DFT results

crystal & symmetry & system & functional & remark & result & expt. \\
\hline
cubic SrF2 & Fm-3m & +1.5% biaxial strain in the (001) plane & DFT-PBE & - & volume 17.0 Å³/atom & unstrained SrF2 (Fm-3m): volume = 16.26 Å³/atom (diffraction) \\
rhombohedral TaGe2Sb & R3m, no. 160 & - & revTPSS & - & density of states within about 0.2 eV of the Fermi level 0.563 states/eV per atom; mean Fermi velocity 3.872 10⁵ m/s & - \\
orthorhombic HfGeO4 & Cmmm, no. 65 & -1.6% equibiaxial strain in (010) & DFT-PBEsol & - & energy relative to the unstrained cell 12.85 meV/atom; mean in-plane stress, positive in tension -11.74 GPa & - \\
orthorhombic LiAlS2 & Pmmm, no. 47 & - & PBE+D3(BJ) & doubtful: it includes the strain energy of another functional's geometry & energy of formation -0.96 eV/atom & - \\
trigonal GaAl2As3 & P3m1, no. 156 & uniaxial ε_[1-100] = +1.6%, ε_⊥ = 0 & DFT-PBEsol & - & lowest optical phonon at the zone centre (negative if imaginary) 60.14 cm⁻¹ & - \\
tetragonal SnP & I4mm, no. 107 & - & PBE+D3 & doubtful: it includes the strain energy of another functional's geometry & energy of formation -0.05 eV/atom & - \\
cubic Mg3ZnO4 & Pm-3m, no. 221 & +2.4% [111] uniaxial strain & GW (G0W0 from PBE) & - & theoretical band gap 4.32 eV & - \\
WGe2SiO8 & Immm & -2.4% biaxial strain in the (001) plane & DFT-PBE & - & lattice constant a 5.824 Å; lattice constant b 6.127 Å; lattice constant c 6.419 Å; density 7.035 g/cm³; mean distance to the nearest neighbour 1.847 Å; shortest distance from O to its first shell of neighbours 1.751 Å & - \\
monoclinic MnFe2 & C2/m, no. 12 & +1.5% equibiaxial strain in (001) & DFT-PBEsol & - & longest distance from Fe to its first shell of neighbours 2.518 Å; strain normal to the (001) plane -0.864 % & - \\
trigonal GaB2N2P & P3m1, no. 156 & - & DFT (r2SCAN) & - & hole mass (harmonic mean over directions) 0.363 m_e; shear modulus (Hill average) 115.5 GPa; Young's modulus (Hill average) 293.4 GPa; elastic constant C11 333.4 GPa; elastic constant C12 194.1 GPa & - \\
monoclinic Sn4Se5S3 & Cm, no. 8 & uniaxial ε_[001] = +4.5%, ε_⊥ = 0 & PBE+D3(BJ) & doubtful & static permittivity 17.3 & - \\
tetragonal Cu2HgSiTe4 & I-4, no. 82 & - & DFT-PBE & - & energy of formation -0.10 eV/atom & - \\
cubic SrSnO3 & - & - & LAK & - & volume 13.6 Å³/atom & SrSnO3 (Pnma): volume = 13.07 Å³/atom (diffraction) \\
wurtzite GaAs & P63mc & - & DFT (LDA) & - & volume 22.3 Å³/atom & GaAs (F-43m): volume = 22.59 Å³/atom (diffraction) \\
cubic Ho3ScN4 & Pm-3m, no. 221 & - & SevenNet-l3i5 (machine-learned potential) & not the ground state & lowest optical phonon at the zone centre (negative if imaginary) 86.84 cm⁻¹ & - \\
orthorhombic SrHfO3 & Imma, no. 74 & - & DFT (LDA) & doubtful: it includes the strain energy of another functional's geometry & energy relative to the I4/mcm structure -4.61 meV/atom & - \\
rock-salt NaBr & - & +2.4% equibiaxial strain in (001) & PBE+D3(BJ) & - & static permittivity 6.9 & unstrained NaBr (Fm-3m): static permittivity = 6.37 \\
SnSi7C8 & Pm & - & DFT (LDA) & - & theoretical band gap 1.65 eV & - \\
monoclinic Mg6CdZnO8 & C2/m, no. 12 & +1.5% [100] uniaxial strain & DFT-PBE & - & mean electron mass 0.32 m_e & - \\
monoclinic Ni2InSb & P21, no. 4 & - & DFT-PBEsol & - & lattice constant a 4.928 Å; lattice constant b 5.095 Å; lattice constant c 5.232 Å; density 9.108 g/cm³; mean distance to the nearest neighbour 2.530 Å; β of the conventional cell 100.7 ° & - \\
monoclinic TiSi2O6 & C2, no. 5 & - & rVV10 & - & energy of formation -2.96 eV/atom & - \\
monoclinic B6P5As & Cm, no. 8 & - & PET-OMAD-S (machine-learned potential) & - & elastic Debye temperature 875.7 K & - \\
T1-phase NaNbO3 & - & -1.5% equibiaxial strain in (001) & DFT-PBEsol & doubtful & mean electron mass 0.44 m_e & - \\
monoclinic Pt3NiGe2Si2 & Pm, no. 6 & -0.8% equibiaxial strain in (010) & vdW-DF-cx & - & volume 15.1 Å³/atom & - \\